Hf3Si3N8 [Pm] by DFT-PBEsol (remark: doubtful) → hole mass (harmonic mean over directions) 1.438 m_e
Sn₂ZrTiO₆ [P4mm, #99] by DFT-PBE → volume 14 Å³ per atom
InGaPAs [Pm], -3% biaxial strain in the (100) plane by PET-OMat-S (machine-learned potential) → energy relative to the unstrained cell 19.63 meV/atom, mean in-plane stress, positive in tension -4.357 GPa
L12 Pd3Au [Pm-3m], +2% biaxial strain in the (110) plane by DFT (r2SCAN) (remark: without LO-TO splitting) → highest zone-center phonon frequency 195 cm⁻¹
MoVS₂Se₂ [P6̄m2, #187], +2.4% isotropic strain within the (0001) plane by PBE+D3(BJ) → strain normal to the (0001) plane -0.892 %
HgPtAs2 [R3m] by PW91 → formation energy 0.1 eV per atom
LiNbS₂ [P6̄m2, #187], ε_biax = -1.5% in the (0001) plane, all other strains zero by DFT-PBE → calculated band gap 0.0 eV
CuIn₂Al₃O₈ [Cm, #8], -1% isotropic strain within the (001) plane by DFT (LDA) → longest distance from O to its first shell of neighbours 2.097 Å, strain normal to the (001) plane 1.114 %
Zr₆CoGa₂ [P6̄2m, #189] by r2SCAN+rVV10 → density of states within about 0.2 eV of the Fermi level 1.106 states/eV per atom
Sr₂NCl [R3̄m, #166], -4.5% isotropic strain within the (0001) plane by PET-MAD-S 1.6 (machine-learned potential) → volume 22 Å³ per atom [measured: unstrained Sr2NCl (R-3m): volume 22.81 Å³/atom (diffraction)]
Bi₂RuFeO₆ [R3, #146] by DFT (r2SCAN) (remark: doubtful: it includes the strain energy of another functional's geometry) → formation energy -1.3 eV per atom
InAlO₃ [I4/mcm, #140] by DFT (r2SCAN) (remark: doubtful) → hole mass (harmonic mean over directions) 2.193 m_e
Al₂SeS [P6̄m2, #187] by optB88-vdW → calculated band gap 1.3 eV
Sr₂OF₂ [Cmmm, #65] by DFT-PBEsol → mean electron effective mass 0.54 electron masses
WCoCuAl [P4mm], +2% uniaxial strain along [100] by EAM (force field) → energy relative to the unstrained cell 0.805 meV/atom, uniaxial stress, positive in tension 0.944 GPa
Si₃As₄ [P31c, #159], -1.2% isotropic strain within the (0001) plane by DFT-PBEsol → lattice constant a 9.920 Å, lattice constant c 7.329 Å, density 4.083 g/cm³, mean distance to the nearest neighbour 2.364 Å, shortest distance from As to its first shell of neighbours 2.352 Å, longest distance from As to its first shell of neighbours 2.427 Å